DFT results

## TiOBr2 in Imm2
r2SCAN+D4 results
volume per atom: 22.3 Å3/atom

## LiNbMoO6 in R3
r²SCAN results
volume per atom: 11.8 Å3/atom

## RbNi2Se3 in R-3m
r2SCAN+rVV10 results
volume per atom: 23.4 Å3/atom

## LaY4Co4 in Immm
PBEsol results
volume per atom: 20.9 Å3/atom

## Li8SnO6 in R-3
HSE06 results
volume per atom: 8.6 Å3/atom
experiment: volume = 8.77 Å³/atom (diffraction)

## SrSb2 in P21/m
r2SCAN+rVV10 results
volume per atom: 31.9 Å3/atom

## Sr2CaMgSn2 in P-4m2
r2SCAN+rVV10 results
volume per atom: 32.6 Å3/atom

## Hg2Mo3Te3 in P-6m2
r2SCAN+rVV10 results
volume per atom: 27.7 Å3/atom